Au2CaMg, (10-10) thin film, about 9 Å thick, orientation given in the ordered crystal's axes, with palladium in place of the outermost gold
functional: vdW-DF-C09
calculated bandgap energy: 0.00 eV

AgAuCaPd (I-4m2), (100) face, 4.2 Å thick film
functional: DFT-HSE06
calculated bandgap energy: 0.00 eV

Y3Sb2Se (P-3m1), (11-20) surface, 8.5 Å film
functional: DFT-r2SCAN
calculated bandgap energy: 0.00 eV

GdYCuO4 (Cmcm)
functional: DFT-HSE06
calculated bandgap energy: 0.00 eV

HgMgTe4Zn2 (I-4)
functional: DFT-HSE06
calculated bandgap energy: 1.70 eV

CuGaZr4 (P4/mcc), (101) face, 4.1 Å thick film
functional: DFT-PBEsol
calculated bandgap energy: 0.00 eV

CaP4Sr2 (Fdd2), (010) face, 12.8 Å thick film
functional: DFT-r2SCAN
calculated bandgap energy: 1.17 eV

Sc6GeTe4S (C2/m)
functional: DFT-HSE06
calculated bandgap energy: 0.00 eV

TiRu2Si (Fm-3m)
functional: HISS+SOC
calculated bandgap energy: 0.97 eV
experiment: band gap 0.24 eV (polycrystal)

GaGeIr2Sr2 (P4mm)
functional: SCAN
calculated bandgap energy: 0.00 eV

Ag2In4LaPd (R-3m), (10-10) face, 4.0 Å thick film
functional: DFT-HSE06
calculated bandgap energy: 0.00 eV

Hf2NbS8Sn (P2/m)
functional: rVV10
calculated bandgap energy: 0.00 eV

GaLiSi (F-43m), (110) face, 10.3 Å thick film
functional: DFT (LDA)
calculated bandgap energy: 0.00 eV

IrO4Ta (C2/m), (001) face, 12.7 Å thick film
functional: DFT-HSE06
calculated bandgap energy: 1.85 eV

MgC2 (magnesium acetylide), (110) thin film, ≈14 Å thick, C → Ge substitution at the outermost C sites
functional: DFT (LDA)
calculated bandgap energy: 1.25 eV

Mg2ScZn (P4mm), (110) face, 17.8 Å thick film
functional: DFT-HSE06
calculated bandgap energy: 0.00 eV